Calculated properties

Formula, Space group, Case, Method, Remark, Result, lab value
Co2Cu3, No. 166, -, LAK, doubtful: it includes the strain energy of another functional's geometry, energy of formation 0.13 eV/atom, -
Fe2MnPt3Ni2, Pmmm, -, GGA-PBEsol, not the ground state, net moment 1.42 μB/atom, -
BaSrHf2O6, P4/mmm, +2.4% uniaxial strain along [001], GGA-PBEsol, -, volume 14.3 Å³/atom, -
Al6Se7, No. 11, -, GGA-PBE, -, computed band gap 0.00 eV, -
Fe3Co, Cmmm, +1.6% uniaxial strain along [100], GGA-PBEsol, -, net moment 2.24 μB/atom, "unstrained Fe0.75Co0.25 (alloy, Im-3m): saturation moment per atom 2.45 μB (magnetization)"
Sr4ReCrO8, No. 123, -, PBE+U, -, volume 14.1 Å³/atom, -
marcasite FeS2, -, -, DFT-LDA, -, computed band gap 0.74 eV, -
CsSbP2O8, No. 147, -, GGA-PBEsol, without LO-TO splitting, top optical phonon 1222 cm-1, -
monoclinic ZrO2, -, -, r²SCAN, -, computed smallest direct gap 4.207 eV, "smallest direct gap 5.3 eV (monoclinic, electron energy loss spectroscopy)"
Be2V2GeO7, No. 113, -, PBE+U, -, volume 10.7 Å³/atom, -
PbCl2, -, "sheet, +4.5% biaxial strain in its plane", GGA-PBEsol, -, lowest optical phonon at the zone centre (negative if imaginary) 67.82 cm⁻¹, -
NaLaTi2O6, No. 123, -, GGA-PBEsol, -, lattice constant a 3.851 Å; lattice constant c 7.793 Å; density 5.082 g/cm³; mean distance to the nearest neighbour 2.076 Å, -